Calculated properties

* AlDy in No. 221: r²SCAN volume 23.0 Å³/atom
* Pt2MgGe in No. 62: r2SCAN+rVV10 volume 16.4 Å³/atom
* Ti6Ge5 in No. 72: r²SCAN volume 15.9 Å³/atom; vs expt.: volume = 16.00 Å³/atom (diffraction)
* BiK3O4 in No. 2: r²SCAN volume 18.9 Å³/atom; vs expt.: volume = 18.71 Å³/atom (diffraction)
* GaPSe2S2 in No. 16: HSEsol volume 28.8 Å³/atom
* CoLaGe in No. 129, NSP calculation: r²SCAN volume 20.7 Å³/atom; vs expt.: CoLaGe (P4/nmm): volume = 20.60 Å³/atom (diffraction)
* ordered AgIn0.5Al0.5Se2 in No. 82: r2SCAN+rVV10 volume 25.9 Å³/atom
* SnPbTeSe in No. 160: r2SCAN+rVV10 volume 30.3 Å³/atom